Task: estimate the DFT-r2SCAN result for η-Mn$_{3}$N$_{2}$.
Answer: cell volume per atom 10.6 Å³ per atom

Q: What does DFT-r2SCAN give for the random-alloy phase of Fe$_{0.5}$Mn$_{0.5}$Pd [No. 123]?
A: The cell volume per atom is 14.4 Å³ per atom.

Q: What does r2SCAN+rVV10 give for Ca2PdGa [R3m]?
A: The cell volume per atom is 28.7 Å³ per atom.

As measured, AgBiP2S6 (P-1) has a volume of 21.67 Å³/atom (293 K, diffraction).
Q: What does r2SCAN+rVV10 give for triclinic AgBiP$_{2}$S$_{6}$ [No. 2]?
A: The cell volume per atom is 21.9 Å³ per atom.

Task: estimate the DFT-r2SCAN result for a random alloy of CuAgO [Pn-3m] (remark: The cell didn't keep the structure that is given, since it was strained by 7%, so its values are those of a distorted form).
Answer: cell volume per atom 15.2 Å³ per atom

Task: estimate the DFT-r2SCAN result for a random alloy of Zn0.625Mg0.375GeP2 [I-42d].
Answer: cell volume per atom 20.7 Å³ per atom

Q: What does r2SCAN+rVV10 give for monoclinic SnBiAs [No. 12]?
A: The cell volume per atom is 28.7 Å³ per atom.

Q: What does DFT-r2SCAN give for the random-alloy phase of La$_{0.125}$Y$_{0.875}$ScO$_{3}$ [No. 62]?
A: The cell volume per atom is 12.4 Å³ per atom.

Q: What does r2SCAN+rVV10 give for orthorhombic Pa(PO$_{4}$)F$_{2}$ [No. 59]?
A: The cell volume per atom is 17.3 Å³ per atom.

Q: What does r2SCAN+rVV10 give for a random alloy of ZrTe1.5Se1.5 [P21/m]?
A: The cell volume per atom is 27.4 Å³ per atom.

Task: estimate the DFT-r2SCAN result for the random-alloy phase of B$_{0.969}$Fe$_{0.031}$As [No. 216].
Answer: cell volume per atom 13.8 Å³ per atom

Task: estimate the r2SCAN+rVV10 result for monoclinic Ba$_{4}$PdAs [No. 10].
Answer: cell volume per atom 48.9 Å³ per atom

Q: What does DFT-r2SCAN give for TiMn2P12 [C2/c]?
A: The cell volume per atom is 14.9 Å³ per atom.

Task: estimate the r2SCAN+rVV10 result for the random-alloy phase of Ba$_{0.233}$Sr$_{0.767}$S$_{3}$ [No. 113].
Answer: cell volume per atom 22.7 Å³ per atom

Task: estimate the r2SCAN+rVV10 result for monoclinic Nb$_{2}$WS$_{6}$ [No. 12].
Answer: cell volume per atom 19.4 Å³ per atom

Task: estimate the r2SCAN+rVV10 result for orthorhombic ordered GeSe$_{0.5}$S$_{0.5}$ [No. 26].
Answer: cell volume per atom 22.4 Å³ per atom